| Crystal | Space group | System | experimental value | Functional | Remark | Result |
|---|---|---|---|---|---|---|
| Cd2Zn3SeTe4 | R3m | -2.4% strain along the [1-100] axis, no transverse cell relaxation | - | DFT-PBEsol | - | CBM effective mass 0.07 m₀ |
| HfTa3O8 | Cmmm | - | - | DFT-PBEsol | doubtful | density of states within about 0.4 eV of the Fermi energy 0.803 states/eV per atom |
| trigonal Te | P3121 | +2% biaxial strain in the (0001) plane | unstrained Te (crystalline tellurium, P3121): highest zone-centre phonon 142 cm⁻¹ (Raman scattering) | PBE+D4 | without LO-TO splitting | highest phonon wavenumber at q = 0 (without LO–TO splitting) 129 cm^-1 |
| Cs2SnI6 | Fm-3m | +2% uniaxial strain along [111] | unstrained Cs2SnI6 (Fm-3m): volume 43.67 Å³/atom (293 K, diffraction) | DFT-PBE | - | V/N 49.1 Å^3/atom |
| Ti3VO8 | C2/m | +1.8% [010]/[100] shear strain | - | SevenNet-l3i5 (machine-learned potential) | - | strain energy 0.941 meV atom⁻¹; shearing stress 1.580 GPa |
| AlTaO4 (aluminum tantalate) | Pc | - | - | DFT-PBE | - | relative total energy (P2/c phase taken as zero) 35.35 meV atom⁻¹ |
| Ba2AlNbO6 | Fm-3m | - | - | DFT-PBEsol | - | V/N 12.6 Å^3/atom |
| AuInSn2 | P4mm | +1% equibiaxial strain in (001) | - | DFT-PBEsol | - | mean in-plane stress (negative in compression) 0.357 GPa |